Computed values

Compound, Space group, Case, Theory, Remark, top zone-centre optical mode [cm^-1], observed
Cs2HgGeS4, C2, -, r2SCAN, without LO-TO splitting, 407, -
TiSi2C3, P3m1, -, PET-OMAD-S (machine-learned potential), without LO-TO splitting, 818, -
InGa5Bi6, P3m1, -, optPBE-vdW, "doubtful: differences from other cells or methods may come from unequal k-meshes, smearings or other settings; without LO-TO splitting", 165, -
La2Rh4NiPdB2, I4/mmm, -, SevenNet-l3i5 (machine-learned potential), without LO-TO splitting, 579, -
CsNaSeF6, P312, -, PBEsol, without LO-TO splitting, 518, -
TaNb3Mo4, Pmm2, -, PET-OMAD-S (machine-learned potential), without LO-TO splitting, 283, -
NbIrCo, P6_3/mmc, +2.4% [11-20] uniaxial strain, PBEsol, without LO-TO splitting, 255, -
Ga4SnSb2Te, I-42m, at p = 4 GPa, r2SCAN, without LO-TO splitting, 256, -
KAuH2, Immm, -, PBEsol, without LO-TO splitting, 1283, -
YAgSe2, P-3m1, -, PET-OMat-S+D3(BJ) (machine-learned potential), without LO-TO splitting, 211, -
MnFeNiGa, F-43m, at 2.5 GPa, HSE06, "doubtful: the run may have ended in a false, metastable or unconverged electronic or spin state; without LO-TO splitting", 258, -
NbO (niobium monoxide), Pm-3m, (110) in-plane biaxial strain of +2%, PBEsol, without LO-TO splitting, 491, -
PdAl2, Fm-3m, applied [110]–[001] shear of +6.75%, PBEsol, without LO-TO splitting, 288, -
FePt2Ni, P4/mmm, "-2.25% uniaxial strain along [001], other dimensions held", PBEsol, without LO-TO splitting, 252, -
Zn4InGaO7, P63/mmc, +3% uniaxial strain along [1-100], r2SCAN, without LO-TO splitting, 635, -
B19 TiPd, Pmma, -, r2SCAN, without LO-TO splitting, 244, -
SrLaAuS3, Cmcm, -, r2SCAN, without LO-TO splitting, 283, -
AgInTe2, I-42d, at 2 GPa, r2SCAN, without LO-TO splitting, 175, AgInTe2 (I-42d) at ambient pressure: highest zone-centre phonon 168 cm⁻¹ (far-infrared reflectivity)
ZnSnBi2, I-42d, -0.75% [001] uniaxial strain, r2SCAN, without LO-TO splitting, 170, -
MgCd2HgTe4, P3m1, -, r2SCAN, without LO-TO splitting, 256, -
Ta2MoCo, P4/mmm, -, PBEsol, without LO-TO splitting, 252, -
WMoRu2, P4/mmm, -, SOGGA, without LO-TO splitting, 226, -
BaCaC4N4S4, C2, -, PBEsol, without LO-TO splitting, 2054, -
MgAgSe2O6, C2/m, -, PBEsol, without LO-TO splitting, 896, -